First-principles data

According to r2SCAN50+SOC, Cs2HgGeSe4 (I-42m) (-2.4% uniaxial strain along [110]) has a calculated minimum vertical band gap of 4.707 eV.

At the HSE06 hybrid DFT level, PbHgZn2S4 (R3m) shows a calculated minimum vertical band gap of 1.832 eV.

According to B1WC, ordered Ga0.5Al0.5P0.25As0.75 (Amm2) has a calculated minimum vertical band gap of 1.916 eV.

At the GGA-PBEsol level, BaPbTe2 (R-3m) (on the lattice of SrPbTe2) shows a calculated minimum vertical band gap of 1.552 eV.

According to GW (G0W0@r2SCAN), tetragonal silicon disulfide (I-42d) (-1.6% biaxial strain in the (001) plane) has a calculated minimum vertical band gap of 4.743 eV.

At the HSE06 hybrid DFT level, scandium(III) sulfide (C2/m) (-2.25% uniaxial strain along [010]) shows a calculated minimum vertical band gap of 2.239 eV. When unstrained Sc2S3 (Fddd) is measured, the band gap is 2.53 eV (powder, diffuse reflection spectroscopy).

At the PBE0 level, PdSe6Br2 (P-1) shows a calculated minimum vertical band gap of 2.319 eV.

According to DD-RSH-CAM, MgAl2Te4 (I-4) has a calculated minimum vertical band gap of 3.260 eV.

According to HISS, InGaAl3As5 (R3m) (on the lattice of InGaAl3P5) has a calculated minimum vertical band gap of 2.100 eV.

At the LAK level, copper(I) tetrabromoaluminate (I-4) shows a calculated minimum vertical band gap of 3.024 eV. As measured, CuAlBr4 (P-42c) has an optical gap of 4.39 eV (powder, diffuse reflectance onset).

At the GGA-PBEsol level, ordered In0.75Al0.25Sb0.5As0.5 (C2) (remark: doubtful: the gap is so narrow that the bands may be crossed or inverted) shows a calculated minimum vertical band gap of 0.043 eV.

At the HSE06 hybrid DFT level, CsCaCO3F (P-6m2) shows a calculated minimum vertical band gap of 6.182 eV.

At the r2SCAN meta-GGA level, ScGaAlN3 (P3m1) (-1% uniaxial strain along [1-100]) shows a calculated minimum vertical band gap of 2.369 eV.

According to DD-RSH-CAM, cesium hexafluoronickelate(IV) (Fm-3m) has a calculated minimum vertical band gap of 8.442 eV.

At the PBEsol+D4 level, AlInN2 (P-4m2) (+3% uniaxial strain along [100]) shows a calculated minimum vertical band gap of 1.068 eV. Measurements on Al0.5In0.5N (alloy, wurtzite, P63mc) find an optical gap of 2.56 eV (film, sputtered on sapphire, degenerate n-type 10^20-10^21 cm-3, Burstein-Moss shifted).

According to vdW-DF-C09, ordered NaAl0.5Ga0.5Se2 (I-42m) has a calculated minimum vertical band gap of 2.168 eV.

According to HSE06 hybrid DFT, LaPbO2Cl (I4mm) has a calculated minimum vertical band gap of 4.412 eV.

According to HSE06 hybrid DFT, KC2O2 (C2/m) has a calculated minimum vertical band gap of 4.303 eV.

At the r2SCAN+SOC level, ZnAl2SiN4 (I-42m) shows a calculated minimum vertical band gap of 4.059 eV.

At the evGW0@PBEsol level, rubidium aluminate (I-42d) shows a calculated minimum vertical band gap of 6.541 eV.

According to HISS, CsKS (R-3m) (on the lattice of CsKSe) has a calculated minimum vertical band gap of 3.314 eV.

At the HSE06 hybrid DFT level, K2ScF5 (P4/mmm) shows a calculated minimum vertical band gap of 8.328 eV, a c11 of 35.01 GPa, a c12 of 3.85 GPa, a c13 of 6.96 GPa, a c33 of 118.5 GPa and a c44 of -1.66 GPa.

At the HSE12 level, orthorhombic lead(II) oxide (+1% biaxial strain in the (100) plane, other dimensions held) shows a calculated minimum vertical band gap of 3.598 eV. In experiments on unstrained PbO (P4/nmm), the smallest direct gap is 2.84 eV (300 K, optical absorption).

At the DSH level, AsNO (Cc) shows a calculated minimum vertical band gap of 6.367 eV.

At the HSE06 hybrid DFT level, alpha-SnSe (Pnma) shows a calculated minimum vertical band gap of 1.333 eV. Experimentally, it has a smallest direct gap of 1.05 eV (orthorhombic layered Pmcn, 300 K, polarised white-light reflection/transmission).

According to HSE06 hybrid DFT, In3AlP3As (Pmm2) has a calculated minimum vertical band gap of 1.575 eV.

At the r2SCAN meta-GGA level, HfSn3S8 (R-3m) (on the lattice of TiSn3S8) shows a calculated minimum vertical band gap of 1.048 eV.

According to DD-RSH-CAM, ordered Mg0.5Cd0.25Hg0.25Se (Pm) (+1% biaxial strain in the (100) plane) has a calculated minimum vertical band gap of 2.293 eV.

According to DD-PBE0, Rb2PbZnF6 (Fm-3m) (at 2.5 GPa) has a calculated minimum vertical band gap of 8.217 eV.

At the LDA (VWN) level, Hf2SnS3Se3 (P3m1) (+3% biaxial strain in the (0001) plane) shows a calculated minimum vertical band gap of 0.836 eV.

At the r2SCAN meta-GGA level, In4Ga2P3As3 (P3m1) shows a calculated minimum vertical band gap of 0.403 eV.

According to HISS+SOC, In5N2PAs2 (Cm) has a calculated minimum vertical band gap of 0.301 eV and a mh* (harmonic average over directions) of 0.086 m₀.